{"formula": "In4Ga2PAs5", "sg": "P3m1, #156", "case": "pressurized to 1.5 GPa", "xc": "PBEsol+D3(BJ)", "calculated band gap [eV]": 0.00}
{"formula": "Ge3Sn", "sg": "R3m", "case": "+3% uniaxial strain along [11-20]", "xc": "PBE", "density of states within about 0.2 eV of the Fermi level [states/eV per atom]": 0.086, "energy relative to the unstrained cell [meV/atom]": 5.851, "uniaxial stress, positive in tension [GPa]": 2.352}
{"formula": "AgInSn2", "sg": "P-6m2, #187", "xc": "r²SCAN+rVV10", "remark": "doubtful: it includes the strain energy of another functional's geometry", "energy of formation [eV per atom]": 0.10}
{"formula": "CdTiH3F3", "sg": "Pmmm, #47", "xc": "SevenNet-l3i5 (machine-learned potential)", "remark": "doubtful: it relaxed to a cell whose proportions differ from the given one's by over 8%", "lowest optical phonon at the zone centre (negative if imaginary) [cm⁻¹]": -916.4}
{"formula": "KLaZr2O6", "sg": "Pmm2, #25", "xc": "PBE0@PBE", "calculated smallest direct gap [eV]": 6.207}
{"formula": "gamma-zirconium monohydride", "xc": "LDA", "density of states within about 0.2 eV of the Fermi level [states/eV per atom]": 0.521, "mean Fermi velocity [10⁵ m/s]": 3.764}
{"formula": "Zr2NS", "sg": "P4/mmm", "xc": "MS2", "density of states within about 0.2 eV of the Fermi level [states/eV per atom]": 0.523, "mean Fermi velocity [10⁵ m/s]": 7.961}
{"formula": "Zr2NbRu3Si3", "sg": "Amm2, #38", "case": "under uniaxial strain of -3% in the [010] direction, other dimensions fixed", "xc": "PBEsol", "mean distance to the nearest neighbour [Å]": 2.510, "shortest distance from Zr to its first shell of neighbours [Å]": 2.704, "longest distance from Zr to its first shell of neighbours [Å]": 3.030}
{"formula": "InGaSe2", "sg": "R3m, #160", "xc": "SevenNet-0+D3(BJ) (machine-learned potential)", "energy of formation [eV per atom]": -0.52}
{"formula": "CsAuTe", "sg": "Pmma, #51", "case": "(001) in-plane biaxial strain of -1.2%", "xc": "HSE06@PBE", "calculated smallest direct gap [eV]": 1.704}
{"formula": "niobium nitride (NbN)", "sg": "I41md, #109", "case": "(100) in-plane biaxial strain of -1%", "xc": "PBE", "volume [Å³ per atom]": 10.8, "lab value": "unstrained NbN (Fm-3m): volume 10.52 Å³/atom (diffraction)"}
{"formula": "K3Cu3As2", "sg": "R-3m, #166", "case": "(0001) in-plane biaxial strain of -1.5%", "xc": "HSEsol", "calculated smallest direct gap [eV]": 2.050}
{"formula": "SiCO4", "sg": "C2, #5", "xc": "mBJ", "calculated smallest direct gap [eV]": 6.997}
{"formula": "cubic BaZrO3", "sg": "Pm-3m", "case": "-1% biaxial strain in the (111) plane", "xc": "PBE", "remark": "without LO-TO splitting", "top optical phonon [cm⁻¹]": 499, "lab value": "unstrained BaZrO3 (cubic perovskite, Pm-3m): highest zone-centre phonon 516 cm⁻¹ (single crystal, infrared reflectivity with Kramers-Kronig analysis)"}
{"formula": "Fe2CoNiB4", "sg": "Pm", "xc": "PET-OMat-S (machine-learned potential)", "remark": "without LO-TO splitting", "top optical phonon [cm⁻¹]": 756}
{"formula": "K2AuFeH6", "sg": "P4/mmm, #123", "xc": "PBE", "density [g/cm³]": 4.462, "mean distance to the nearest neighbour [Å]": 1.932, "lattice constant a [Å]": 3.650}
{"formula": "MgZnSn2O6", "sg": "R3, #146", "xc": "r²SCAN+rVV10", "elastic Debye temperature [K]": 502.6}
{"formula": "Cd2SSe", "sg": "P3m1, #156", "case": "(10-10) in-plane biaxial strain of +2.4%", "xc": "PBE", "hole mass (harmonic mean over directions) [m_e]": 0.270, "energy relative to the unstrained cell [meV/atom]": 6.420, "mean in-plane stress, positive in tension [GPa]": 1.669}
{"formula": "GaAlNP", "sg": "R3m", "xc": "r2SCAN", "volume [Å³ per atom]": 15.3}
{"formula": "GaAlP2", "sg": "P3m1, #156", "case": "-1.6% uniaxial strain parallel to [0001]", "xc": "GFN1-xTB (tight binding)", "remark": "without LO-TO splitting", "top optical phonon [cm⁻¹]": 371}
{"formula": "PdNi", "sg": "P-6m2, #187", "case": "moments aligned ferromagnetically", "xc": "TPSS", "density of states within about 0.4 eV of the Fermi level [states/eV per atom]": 1.609, "spin polarisation near the Fermi level [%]": -72.67, "largest spin moment on one atom [μB]": 0.865}
{"formula": "LaYO3", "sg": "P3m1", "case": "-0.75% uniaxial strain along [0001]", "xc": "PET-OMAD-S+D3(BJ) (machine-learned potential)", "remark": "without LO-TO splitting", "top optical phonon [cm⁻¹]": 464}
{"formula": "wurtzite aluminum phosphide", "xc": "r²SCAN+rVV10", "remark": "without LO-TO splitting", "top optical phonon [cm⁻¹]": 442}
{"formula": "InBSb2", "sg": "R3m, #160", "xc": "LDA", "bulk modulus [GPa]": 58}
{"formula": "BeZn2SSe2", "sg": "P3m1, #156", "xc": "r²SCAN+D3(BJ)", "mean electronic relative permittivity": 5.832, "long-wavelength refractive index (mean over directions)": 2.415, "birefringence (extraordinary less ordinary index)": 0.009}
{"formula": "RuCo4Si10", "sg": "R-3m, #166", "case": "-1.5% uniaxial strain parallel to [0001]", "xc": "PET-OMat-S (machine-learned potential)", "volume [Å³ per atom]": 13.2}
{"formula": "PbZnO2", "sg": "R-3m, #166", "xc": "rev-vdW-DF2", "calculated band gap [eV]": 0.00}
{"formula": "hcp Mg", "sg": "P63/mmc", "xc": "revPBE", "calculated band gap [eV]": 0.00, "lab value": "band gap 0 eV (a metal, no gap)"}
{"formula": "TlLuO2", "sg": "R-3m, #166", "xc": "r2SCAN", "remark": "without LO-TO splitting", "top optical phonon [cm⁻¹]": 489}
{"formula": "Lu3Ni2Sn2", "sg": "Pbcm, #57", "xc": "PBE", "lattice constant a [Å]": 5.686, "lattice constant b [Å]": 8.031, "lattice constant c [Å]": 12.88}
{"formula": "Sn2GeC", "sg": "I212121, #24", "case": "(001) in-plane biaxial strain of +2.4%", "xc": "PBEsol", "energy relative to the unstrained cell [meV/atom]": 6.939, "mean in-plane stress, positive in tension [GPa]": 2.142}
{"formula": "FePtNi2", "sg": "Pmm2, #25", "xc": "PBE", "density of states within about 0.2 eV of the Fermi level [states/eV per atom]": 0.809, "spin polarisation near the Fermi level [%]": -56.24, "largest spin moment on one atom [μB]": 3.102}